DFT results

* cerussite (CO3Pb) (space group Pnma): r2SCAN0 volume 13 Å³/atom; vs measured: volume 13.54 Å³/atom (diffraction)
* Al2W3O12 (space group Pbcn): r2SCAN+D3 (remark: D3 may have made this false) lattice constant a 12.507 Å, lattice constant b 9.046 Å, lattice constant c 9.119 Å
* NaFeO2 (space group Pna21): DFT-LDA formation energy -1.6 eV/atom; vs measured: formation enthalpy -698.3 kJ/mol (orthorhombic, 298 K)
* Br3In (space group C2/m): vdW-DF-cx calculated least direct gap 2.53 eV